Calculated properties

Within HSE06, indium(III) antimonide (InSb) [I4/m] is found to have a cell volume per atom of 27.8 A^3/atom. When InSb (F-43m) is measured, the volume is 33.85 Å³/atom (diffraction).
Within MS-B86bl, HfPtNiZn [F-43m] is found to have a cell volume per atom of 14.9 A^3/atom.
Within optB88-vdW, L12 Pt3Ag is found to have a cell volume per atom of 16.2 A^3/atom. In experiments on it, the volume is 14.83 Å³/atom (diffraction).
SrMg3SnN4 [Cm] was studied in r2SCAN, where its cell volume per atom equals 14.1 A^3/atom.
Within HSE06, Zr3Bi2 [R-3m] is found to have a cell volume per atom of 25.6 A^3/atom.
Y2GeS [R-3m] was studied in PET-OMAD-S (machine-learned potential), where its cell volume per atom equals 22.6 A^3/atom.
rutile titania [P42/mnm] was studied in LDA, where its cell volume per atom equals 10.1 A^3/atom. Experiment gives it a volume of 10.41 Å³/atom (diffraction).
MoTaS2Se2 [P-6m2] was studied in HSE06+D3(BJ), where its cell volume per atom equals 18.5 A^3/atom.